Simulation summary

| Formula | Symmetry | System | measured | Method | Remark | Result |
|---|---|---|---|---|---|---|
| cubic CsPbBr₃ | - | - | - | LDA | - | formation energy per atom -1.50 eV/atom |
| wurtzite-derived MgGeN₂ | - | point defect In_Mg, 1 in 8 | - | LDA | - | lattice constant a 5.503 Å; lattice constant b 6.605 Å; unit cell dimension c 5.198 Å; mean dopant–neighbour distance over the 4 closest atoms 2.179 Å; change in average atomic volume 2.650 % |
| Hf₃Se₅S | - | atomically thin sheet | - | PBEsol | - | average distance from each atom to its closest neighbor 2.619 Å; thickness between the outermost atoms 3.413 Å; lattice constant a 6.224 Å; mean separation ⟨d⟩ between sulfur and its 3 closest neighbors 2.543 Å; mean separation ⟨d⟩ between selenium and its 3 closest neighbors 2.679 Å |
| HfZrN2 | P-6m2 | - | - | PET-OMAD-S (machine-learned potential) | - | formation energy per atom -1.92 eV/atom |
| SnGe5Si2 | P3m1 | neutral Sn vacancy, 32-atom cell, from the pure elements | - | PBEsol | doubtful: it includes the strain energy of another functional's geometry | E_f 2.15 eV |
| K6Cl5Br | P2/m | (110) surface, 7.9 Å film | - | PBE | - | calculated smallest direct gap 3.364 eV |
| zincblende AlSb | - | - | electronic permittivity = 9.9 | PBEsol | doubtful | one-third of the trace of the high-frequency dielectric tensor 11.99 |
| monoclinic Ni₂CuAu₅ | P2/m, No. 10 | - | - | LDA | - | density 16.77 g/cc; average distance from each atom to its closest neighbor 2.632 Å; lattice constant a 4.761 Å; lattice constant b 2.801 Å; unit cell dimension c 8.828 Å; β angle of the conventional unit cell 101.3 degrees |
| Sn₂SSe | - | atomically thin sheet | - | HSE06 | doubtful | electron affinity (EA) 3.04 eV |
| orthorhombic HfTiSi₄ | Amm2, No. 38 | (010) surface plane, 7.2 Å film | - | PBEsol | - | surface energy per unit area 2.17 J/m^2 |
| orthorhombic Ca₂SnO₄ | Pbam, No. 55 | - | a = 5.754, b = 9.702, c = 3.266 Å (diffraction, on the paper's own axes) | PBE | - | density 4.623 g/cc; average distance from each atom to its closest neighbor 2.183 Å; lattice constant a 5.803 Å; lattice constant b 9.837 Å; unit cell dimension c 3.308 Å; mean separation ⟨d⟩ between tin and its 6 closest neighbors 2.136 Å |
| trigonal Ge₂SbAuTe₅ | P3m1, No. 156 | point defect I_Te (next to 6 Ge), 1 in 20 | - | LDA | doubtful: it includes the strain energy of another functional's geometry | substitution energy -0.24 eV |